According to optB88-vdW, BaSr2NiO4 (No. 15) (under 7.5 GPa pressure) has a largest spin moment on one atom of 1.240 μB.
At the PBEsol level, AcBr2I (No. 63) (under uniaxial strain of +3% in the [010] direction) shows a static dielectric constant of 10.1.
At the HLE17 level, B2PAs (No. 122) (+1.6% biaxial strain in (100), no Poisson relaxation) shows a theoretical band gap of 1.88 eV.
At the optB88-vdW level, Hf2ZrTa3Cr6 (No. 65) shows a net magnetic moment of 0.52 μB/atom.
According to r2SCAN, MgSnPAs (No. 24) has a volume of 26.2 Å³/atom.
Measurements on LiIO3 (P63) at ambient pressure find a thermal conductivity of 1.27 W/(m K) (in the basal plane, 298 K) and a thermal conductivity of 0.65 W/(m K) (along c, 300 K). Measurements on LiIO3 (α, P63) at ambient pressure find a thermal conductivity of 0.65 W/(m K) (single crystal, along c). At the PET-MAD-S 1.6+D3(BJ) (machine-learned potential) level, LiIO3 (No. 173) (under 5 GPa pressure) shows a mean lattice thermal conductivity at 300 K of 5.090 W/(m K), a lattice thermal conductivity across the c axis at 300 K of 4.681 W/(m K), a lattice thermal conductivity along the c axis at 300 K of 5.908 W/(m K) and a mean lattice thermal conductivity at 300 K with a single isotope of each element of 5.101 W/(m K).
At the PBEsol level, Hf2N (No. 164) shows a density of states within about 0.2 eV of the Fermi level of 0.811 states/eV per atom and a mean Fermi velocity of 3.067 10⁵ m/s.
According to OFR2, YNiAl (No. 189) has a volume of 17.7 Å³/atom.
According to HSE06, MoC (No. 63) (under 8 GPa pressure) (remark: without LO-TO splitting) has a highest zone-center phonon frequency of 583 cm-1.
At the PBEsol level, LiFeF4 (No. 65) (remark: doubtful) shows a hole mass (harmonic mean over directions) of 1.701 m_e.
As measured, Au3Li (Pm-3m) has a volume of 15.68 Å³/atom (diffraction). At the PBEsol level, Au3Li (No. 123) shows a volume of 15.9 Å³/atom.
According to HSEsol, ZrAl2 (No. 191) (under uniaxial strain of -1.5% in the [1-100] direction) has a lowest optical phonon at the zone centre (negative if imaginary) of 149.0 cm⁻¹.
At the LDA level, NbTa3CN3 (No. 156) shows a density of states within about 0.2 eV of the Fermi level of 0.342 states/eV per atom.
According to LDA, Cd3Zn2Se3Te2 (No. 8) (remark: doubtful: the gap is so narrow that the bands may be inverted) has a hole mass (harmonic mean over directions) of 0.095 m_e.
According to PET-OMAD-S (machine-learned potential), ZrAgSi (P-6m2) has an elastic constant C44 of 84.58 GPa, a Poisson's ratio (Hill average) of 0.300, a longitudinal speed of sound in a polycrystal of 5.434 km/s, a transverse speed of sound in a polycrystal of 2.903 km/s and an elastic Debye temperature of 374.2 K.
At the SCAN level, HfVSi2O7 (No. 5) (under 3 GPa pressure) shows a largest spin moment on one atom of 2.636 μB.
According to PBEsol, AgCuSc2Se4 (No. 121) (under uniaxial strain of +0.75% in the [001] direction) has a theoretical smallest direct gap of 1.316 eV.
According to PBEsol, CaGeF6 (Fm-3m) has a volume of 16.5 Å³/atom.
According to LDA, PdAgCu (No. 156) has a volume of 13.8 Å³/atom.
At the PET-OMAD-S (machine-learned potential) level, MoRu3 (No. 59) shows a volume of 13.8 Å³/atom.
According to MACE-MPA-0 (machine-learned potential), Ca2ZnO2Br2 (No. 12) has a volume of 19.8 Å³/atom.
At the PBEsol level, calcite-type InBO3 (No. 167) shows an elastic constant C44 of 67.84 GPa, a highest zone-centre vibration of the computed cell of 1222 cm⁻¹, a Poisson's ratio (Hill average) of 0.311, a longitudinal speed of sound in a polycrystal of 6.907 km/s, a transverse speed of sound in a polycrystal of 3.619 km/s and an elastic Debye temperature of 550.1 K.
At the PBEsol level, TbOF (P4/nmm) shows a density of states within about 0.2 eV of the Fermi level of 2.243 states/eV per atom, a spin polarisation near the Fermi level of -99.99 % and a largest spin moment on one atom of 5.836 μB.
According to WC, AgCuS (No. 63) (remark: doubtful: it relaxed to a cell whose proportions differ from the given one's by over 8%) has a formation energy of -0.07 eV/atom.